Calculated properties

Calculations on TiTa2Ru3 (space group P4/mmm) with DFT (LDA) yield a D(E) averaged from about 0.2 eV below to about 0.2 eV above E_F of 0.922 states/eV per atom. With DFT-r2SCAN, we obtain for KRhF6 (space group R-3) a max. atomic spin moment m_s of 1.115 μ_B. Calculations on Sc3InN4 (space group Cmmm) (+1.5% biaxial strain in the (001) plane) with DFT-HSE06 yield a calculated E_g of 1.82 eV. Calculations on alpha-gallium sesquioxide with DFT-PBEsol yield a wavenumber of the lowest-lying optical phonon at the Brillouin zone centre (negative if imaginary) of 152.2 cm-1, an average ε_∞ of 4.439, a long-wavelength refractive index n_∞ averaged over polarisation directions of 2.107 and a refractive index difference n_e − n_o of -0.032. Measurements on it find an electronic permittivity of 3.69 (α, corundum). Measurements on Ga2O3 (R-3c) find a refractive index of 2.01 (film, 269 nm, at 633 nm, spectroscopic ellipsometry). With TPSS, we obtain for Co2Pt2IrAl (space group P4mm) (remark: doubtful: it includes the strain energy of another functional's geometry) an E_form of -0.20 eV/atom. Calculations on Y2FeZnC (space group P4/mmm) (+2.4% uniaxial strain along [110]) with HSE12s yield a mean atomic volume of 17.9 Å³ per atom. With DFT-HSE06, we obtain for In5GaAs2Bi4 (space group C2) an E_form of -0.13 eV/atom. Calculations on iron pernitride (space group Pnnm) with DFT-PBEsol yield a magnetic moment per atom of 0.02 μB per atom. With DD-r2SCANH, we obtain for strontium carbonate (space group Ama2) a calculated E_g of 8.50 eV. With rev-vdW-DF2, we obtain for Sc6Al2O (space group Fm-3m) a calculated E_g of 0.00 eV. With DFT-PBEsol, we obtain for In4AlP5 (space group R3m) an electron effective mass of 0.08 mₑ. With LDA+SOC, we obtain for FrCdI2Cl (space group P4/mmm) an E_form of -1.33 eV/atom.